Computed values

intermetallic Cr2FeNi3 (space group P4/mmm); DFT-PBEsol; formation energy 0.01 eV/atom
BiNbO4 (space group C2/c); DFT (LDA); electron effective mass 1.08 m_e
intermetallic Hf2Fe7 (space group C2/m); OFR2 (remark: doubtful: it includes the strain energy of another functional's geometry); formation energy -0.19 eV/atom
CaAgSb (space group Pnma); optB88-vdW; volume 25.0 Å³/atom [lab value: volume 24.75 Å³/atom (diffraction)]